Computed values

MgGe2 (magnesium germanide) (P6/mmm)
functional: DFT (LDA)
mean atomic volume: 18.7 Å³ per atom

IrNiCu3Al5 intermetallic (P4mm)
functional: DFT (r2SCAN)
average DOS within approximately ±0.2 eV of the Fermi level: 0.285 states/eV per atom
polycrystalline shear modulus in the Voigt-Reuss-Hill approximation: 61.11 GPa
modulus of elasticity (Hill average): 162.8 GPa
elastic constant C11: 204.2 GPa
elastic constant C12: 137.0 GPa
elastic constant C13: 149.9 GPa

C5H3Br2N (Fmm2)
functional: BEEF-vdW
mean atomic volume: 16.7 Å³ per atom

K2HgSiTe4 (P4/nbm), P-42m configuration, 100% heteroatomic pairs
functional: hybrid DFT (HSE06)
formation enthalpy: -0.62 eV/atom

MgPbP2 (magnesium lead phosphide) (I-42d), uniaxial strain ∥ [001]: +1.6%
functional: GAM
E_onset (α = 10 μm⁻¹): 1.419 eV
589 nm reflectivity: 34.89 %
589 nm refractive index: 3.166
589 nm extinction coefficient: 1.447
193 nm refractive index: 1.557
193 nm extinction coefficient: 2.168

gamma-TiAl (P4/mmm)
functional: SCAN
average DOS within approximately ±0.2 eV of the Fermi level: 0.760 states/eV per atom
mean Fermi velocity ⟨v_F⟩: 4.171 10⁵ m/s

C10H4P2S2 (P21/c)
functional: HSE06+D3(BJ)
calculated E_gap: 1.72 eV

TaV5O12 (tantalum vanadium oxide) (C2/m)
functional: PET-OMat-S (machine-learned potential)
mean atomic volume: 10.6 Å³ per atom

BaPbTiNbO6 (I4/mmm), 4.5 GPa
functional: DFT (r2SCAN)
mean atomic volume: 12.8 Å³ per atom

MnCu2Sn intermetallic (I4/mmm)
functional: DFT (LDA)
remark: not the ground state
average DOS within approximately ±0.4 eV of the Fermi level: 0.484 states/eV per atom
maximum local spin moment: 3.410 Bohr magnetons
experiment: MnCu2Sn (Heusler, Fm-3m): ordered moment = 4.1 μB (for Mn)

SiF4 (C2/c)
functional: DFT (LDA)
mean atomic volume: 12.1 Å³ per atom
experiment: SiF4 (I-43m): volume = 15.83 Å³/atom (diffraction)

RbKNaAs (rubidium potassium sodium arsenide) (P63mc), in the RbKNaSb lattice
functional: SevenNet-l3i5 (machine-learned potential)
polycrystalline shear modulus in the Voigt-Reuss-Hill approximation: 5.21 GPa
modulus of elasticity (Hill average): 13.26 GPa
elastic constant C11: 16.66 GPa
elastic constant C12: 8.92 GPa
elastic constant C13: 5.95 GPa
elastic constant C33: 13.74 GPa

Pt3PdGe4 (platinum palladium germanide) (Pm), in the Pt3NiGe4 lattice
functional: r2SCAN+rVV10
average DOS within approximately ±0.2 eV of the Fermi level: 0.232 states/eV per atom

Y2ScNi9 intermetallic (R-3m), 3 GPa
functional: DFT-PBEsol
average DOS within approximately ±0.4 eV of the Fermi level: 0.982 states/eV per atom
degree of spin polarisation around E_F: -2.36 %
maximum local spin moment: 0.036 Bohr magnetons

AsSbSeTe2 (R3m)
functional: HSE06+D3(BJ)
calculated E_gap: 0.30 eV

In4Bi intermetallic (P-3m1)
functional: OFR2
calculated E_gap: 0.00 eV